First-principles data

Crystal & Space group & Case & Theory & Result & observed \\
\hline
NiPtTe & Pnma, orthorhombic & - & DFT (r2SCAN) & density ρ 12.70 g cm⁻³; formation energy ΔE$_{cp}$ relative to the most competing phases 180 meV/atom; atomisation energy per atom 4.29 eV atom⁻¹; total density of states (TDOS) at E$_{F}$ 0.45 per eV per atom & - \\
ordered CuGa$_{0.5}$Al$_{0.5}$Se$_{2}$ & I-42m, tetragonal & - & hybrid DFT (HSE06) & computed band gap 1.37 eV & CuGa0.5Al0.5Se2 (alloy): band gap 2.21 eV (single crystal, 10 K, from A exciton series, wavelength-modulated reflectivity) \\
Co2AsP5 & C2/m & - & DFT (r2SCAN) & total magnetic moment per atom 0.00 Bohr magnetons per atom & - \\
GdYb$_{2}$SnN & P4/mmm, tetragonal & - & DFT (r2SCAN) & density ρ 9.53 g cm⁻³; formation energy ΔE$_{cp}$ relative to the most competing phases -25 meV/atom; atomisation energy per atom 4.44 eV atom⁻¹; total density of states (TDOS) at E$_{F}$ 0.82 per eV per atom & - \\
LaTh$_{2}$H$_{6}$ & I4/mmm, tetragonal & - & r2SCAN+rVV10 & rigidity modulus 32 GPa; Young's modulus of elasticity 86 GPa & - \\
Fe$_{7}$SnN$_{2}$ & P4/mmm, tetragonal & - & DFT-PBE & V/N 11.0 Å3/atom & - \\
Ba$_{2}$EuNiTa$_{2}$O$_{9}$ & P3m1, trigonal & - & r2SCAN+U & enthalpy of formation -3.12 eV atom⁻¹ & - \\
Sc2Pt2In & P4/mbm & - & DFT (r2SCAN) & density ρ 10.38 g cm⁻³; formation energy ΔE$_{cp}$ relative to the most competing phases 1 meV/atom; atomisation energy per atom 5.51 eV atom⁻¹; total density of states (TDOS) at E$_{F}$ 0.51 per eV per atom & - \\
Cs$_{3}$AlBrCl$_{5}$ & F-43m, cubic & - & DFT (r2SCAN) & density ρ 3.17 g cm⁻³; formation energy ΔE$_{cp}$ relative to the most competing phases 28 meV/atom; atomisation energy per atom 3.43 eV atom⁻¹ & - \\
Cu$_{4}$NbS$_{4}$Cl & I-4, tetragonal & - & r2SCAN+rVV10 & density ρ 4.46 g cm⁻³; formation energy ΔE$_{cp}$ relative to the most competing phases 48 meV/atom; atomisation energy per atom 4.33 eV atom⁻¹ & - \\
potassium oxide (K$_{2}$O) & Fd-3m, cubic & - & hybrid DFT (HSE06) & computed direct band gap 1.03 eV; density ρ 1.66 g cm⁻³; formation energy ΔE$_{cp}$ relative to the most competing phases 91 meV/atom & K2O (cubic, Fm-3m): density 2.32 g/cm³ (298 K) \\
Sr$_{2}$MnFeAs$_{2}$F$_{2}$ & P4$_{2}$/nmc, tetragonal & - & DFT (r2SCAN) & V/N 18.8 Å3/atom & - \\
IrAsTe & Pca21 & - & r2SCAN+rVV10 & density ρ 11.07 g cm⁻³; atomisation energy per atom 4.90 eV atom⁻¹ & IrAsTe (pyrite-type derivative): density 11.19 g/cm³ (298 K, X-ray density) \\
MnFeO$_{3}$ & Pna2$_{1}$, orthorhombic & - & r2SCAN+U & largest atomic magnetic moment 3.84 μB; magnetization 0.00 T; lowest energy among non-FM spin configurations, referenced to FM -121 meV per magnetic atom & - \\
Cs$_{2}$K$_{2}$Ni$_{3}$F$_{10}$ & I4/mmm, tetragonal & - & r2SCAN+U & density ρ 4.57 g cm⁻³ & - \\
tetragonal neodymium vanadate & - & element: Li & DFT (r2SCAN) & maximum strain on full Li insertion 1.7 %; average Li insertion potential 1.27 V; gravimetric capacity when filled with Li 101 mAh/g & - \\
ThTiO$_{4}$ & I4$_{1}$/a, tetragonal & - & DFT (r2SCAN) & V/N 13.1 Å3/atom & - \\
KAl9O14 & P21/c & - & DFT (r2SCAN) & enthalpy of formation -3.22 eV atom⁻¹ & - \\
Ti2TcCu & Fm-3m & - & DFT (r2SCAN) & bulk modulus 182 GPa & - \\
RbLuTe$_{2}$ & R-3m, rhombohedral & - & DFT-PBE & computed band gap 1.40 eV & - \\
KScCl3 & P63/mmc & - & HSEsol & density ρ 2.44 g cm⁻³; formation energy ΔE$_{cp}$ relative to the most competing phases 44 meV/atom & - \\
MgTiNi$_{2}$H$_{6}$ & Amm2, orthorhombic & - & DFT (r2SCAN) & enthalpy of formation -0.25 eV atom⁻¹ & - \\
NaCrTe2 & P-3m1 & - & DFT (r2SCAN) & total magnetic moment per atom 0.00 Bohr magnetons per atom & saturation moment per atom 0.65 μB (single crystal, in a saturating field, 2 K, SQUID magnetometry) \\
CuSbF$_{8}$ & Cmme, orthorhombic & - & DFT-PBE & density ρ 3.24 g cm⁻³; formation energy ΔE$_{cp}$ relative to the most competing phases -7 meV/atom; atomisation energy per atom 3.39 eV atom⁻¹ & - \\